PBE+D3(BJ) gives a freestanding sheet of InGaSe2 (space group P6_3mc) (2 ML) a calculated band gap of 1.04 eV.

DFT-PBEsol predicts that the (100) facet of MgCu2SnSe4 (space group C2/m) (19.0 Å thick) has a calculated band gap of 0.00 eV.

HSE06+D3(BJ)-ATM gives Sc2AlIn3N6 (space group Cm) a calculated band gap of 2.29 eV.

GW (G0W0 from PBE) predicts that Li2TaNbO6 (space group R3) has a calculated band gap of 5.11 eV.

DFT-PBEsol gives the (100) surface of orthorhombic ZnSiN2 (space group Pna21) (13.1 Å film) a calculated band gap of 2.10 eV.

Experiment gives CdTe (P63mc) a band gap of 1.47 eV (film, UV-Vis absorption). DFT-PBE gives the (10-10) facet of wurtzite CdTe (space group P6_3mc) (16.2 Å thick) a calculated band gap of 1.07 eV.

As measured, AgGa0.5In0.5Te2 (alloy, I-42d) has a band gap of 1.14 eV (film, optical absorption). HSE06@PBE gives Ag2InGaTe4 (space group I-4) a calculated band gap of 1.02 eV.

DFT-PBEsol predicts that the (110) surface of Y2ScInN4 (space group P4mm) (9.5 Å film) has a calculated band gap of 1.08 eV.

HSE06@PBE predicts that Mg4ZnS3Se2 (space group Cm) has a calculated band gap of 3.46 eV.

TPSS predicts that Sc2AlN3 (space group Cmc2_1) has a calculated band gap of 0.83 eV.

DFT (LDA) predicts that the (11-20) facet of Pb3Si5 (space group R3m) (10.7 Å thick) has a calculated band gap of 0.00 eV.

RPBE gives Hf2PtCu (space group P4/mmm) a calculated band gap of 0.00 eV.

HSE06@PBE gives the (001) facet of niningerite (MgS) (10.4 Å thick) a calculated band gap of 4.01 eV.

AM05 gives CdAs2O6 (space group P-31m) a calculated band gap of 1.91 eV.

In the lab, CrNbO4 (alloy, P42/mnm) shows a band gap of 2.39 eV (UV-vis diffuse reflectance). HSE03 gives CrNbO4 (space group I4_1md) a calculated band gap of 2.98 eV.

DFT (r2SCAN) predicts that the (001) facet of TiSiGe (space group P2/c) (9.0 Å thick) has a calculated band gap of 0.00 eV.

DFT-PBE gives a freestanding sheet of WMoO6 (space group Pmn2_1) (2 ML) a calculated band gap of 1.14 eV.

PBEsol+D3(BJ) gives BiSbTe3 (space group R3m) (remark: doubtful: the gap is so narrow that the bands may be crossed or inverted) a calculated band gap of 0.05 eV.

DFT-PBE predicts that the (100) facet of Ag3Cl2Br (space group Immm) (8.0 Å thick) has a calculated band gap of 1.18 eV.

Measurements on bulk GaN (cubic, F-43m) find a band gap of 3.3 eV. HSE06@PBE gives the (110) facet of zinc-blende GaN (11.1 Å thick) a calculated band gap of 2.80 eV.

DFT-PBE gives HgInGaSe4 (space group C2) a calculated band gap of 0.99 eV.

In experiments on bulk Ga2O3 (α, corundum, R-3c), the band gap is 5.1 eV. HSE06@PBE predicts that the (0001) facet of α-Ga2O3 (9.0 Å thick) has a calculated band gap of 4.63 eV.

DFT-PBEsol gives the (100) facet of Au4O3S3 (space group C2) (12.9 Å thick) a calculated band gap of 0.21 eV.

Experiment gives bulk NbSe2 (2H, P63/mmc) a band gap of 0 eV (a metal, no gap). DFT (r2SCAN) predicts that a freestanding sheet of 3R-NbSe2 (space group R3m) (3 ML) has a calculated band gap of 0.00 eV.